hexagonal NaTaTe2(0001) (No. 194) by r2SCAN+rVV10 -> surface energy 0.64 J/m²
orthorhombic B8Hg9Pr4Rh12Ru3 (No. 65) by r2SCAN -> density 11.26 g/cm³, states at Fermi level 0.389 per eV per atom
orthorhombic Mn3N(010) (No. 63), slab: large by r2SCAN -> adsorption energy of C by r2SCAN 1.68 eV, adsorption energy of O by r2SCAN -1.09 eV, adsorption energy of C less that of O by r2SCAN 2.77 eV
trigonal Ag4As6La3Zn2 (No. 157) by r2SCAN -> density 6.91 g/cm³, energy above competing phases 34 meV/atom, cohesive energy 3.67 eV/atom, states at Fermi level 0.31 per eV per atom
hexagonal barium stannate (No. 194) by r2SCAN -> formation energy -2.39 eV per atom
orthorhombic LaNb7S16 (No. 51) by r2SCAN+rVV10 -> density 4.36 g/cm³, energy above competing phases 121 meV/atom, cohesive energy 5.43 eV/atom, states at Fermi level 0.26 per eV per atom
perovskite neodymium scandate(100), against: InP by r2SCAN (remark: 4f levels left out) -> semilocal ionisation energy 6.38 eV, semilocal electron affinity 1.45 eV
Co2Ir3Zn3 (P-6m2), (0001) surface, slab: large by r2SCAN -> adsorption energy of N by r2SCAN -0.74 eV, adsorption energy of O by r2SCAN -0.09 eV, adsorption energy of N less that of O by r2SCAN -0.65 eV
monoclinic IrOsSSbSeTe (No. 7), neutral Te-site vacancy (V_Te) by r2SCAN+rVV10 -> change of the net moment by a vacancy 0.00 μB
Sr3O2(OH)2 (R-3m) by HSE06 -> computed band gap 5.24 eV
Ba3Sr9Bi4Br12 (Pmmm) by HSE06 -> volume 40.9 Å³ per atom
rhombohedral C2NbV (No. 166) by r2SCAN -> volume 10.1 Å³ per atom
tetragonal BiOCl (P4/nmm) by the study of doping limits (r2SCAN+rVV10, against HSE06's band edges) -> p-type doping limit above the valence-band top 0.93 eV, n-type doping limit below the conduction-band bottom 0.21 eV
monoclinic Ag2KO4V (No. 15) by r2SCAN+rVV10, without spin-orbit coupling, averaged at 300 K, over all directions -> mean hole mass 1.63 mₑ
cubic manganese arsenide(100) (No. 225), slab: large by the study of adsorption in BEEF-vdW (on RPBE's structures) -> spread of the adsorption energy of O over BEEF-vdW's ensemble 0.20 eV
rhombohedral Ni2ScY2 (No. 148) by r2SCAN -> volume 21.0 Å³ per atom
monoclinic Ga2O7Ti2 (No. 15) by HSE06 -> computed band gap 5.04 eV
tetragonal AlFe2Mn (No. 139) by r2SCAN -> magnetisation 0.00 T, size of the spin polarisation at Fermi level 0.00 %; vs experiment: AlFe2Mn (L2_1, Fm-3m): saturation moment per atom 0.395 μB
Si5O9Te (P21) by r2SCAN -> formation energy -2.69 eV per atom
triclinic Mo3Na2Te4(100) (No. 2) by r2SCAN+rVV10 -> ionization energy 3.37 eV
trigonal BaHf6S24Sb4Ta2 (No. 162) by r2SCAN -> volume 29.2 Å³ per atom
trigonal O13Si3SrY4(0001) (No. 147) by r2SCAN -> surface energy 0.89 J/m²
tetragonal BaBeS6Si2 (No. 140) by r2SCAN+rVV10 -> density 2.69 g/cm³, energy above competing phases 25 meV/atom, cohesive energy 4.67 eV/atom
Na2AlWO5F (Imma) by HSE06 -> computed least direct gap 4.44 eV
trigonal Hf2S3Te (No. 164) by r2SCAN+rVV10 -> bulk modulus 33 GPa
orthorhombic Ba5O2Sb2 (No. 65) by r2SCAN -> computed band gap 0.67 eV
monoclinic GeOs5Ti4 (No. 12) by r2SCAN -> formation energy -0.67 eV per atom
monoclinic Cs2HgSe4Sn (No. 15) by r2SCAN+rVV10 -> formation energy -0.91 eV per atom
trigonal BaCu2S4Ti (No. 152) by r2SCAN+rVV10 -> magnetic moment 0.00 μB per atom
trigonal HNOW (No. 156) by r2SCAN+rVV10 -> density 9.42 g/cm³, energy above competing phases -55 meV/atom, cohesive energy 5.82 eV/atom
MgBe2(PO4)2 (P21/c) by a hybrid's calculation of manganese's light (HSE06 ΔSCF on r2SCAN+U's structure, scaled to measurement) -> energy of Mn²⁺'s emission 1.88 eV
monoclinic Cu4I4IrNiPt4Te11 (No. 12) by r2SCAN+rVV10 -> bulk modulus 37 GPa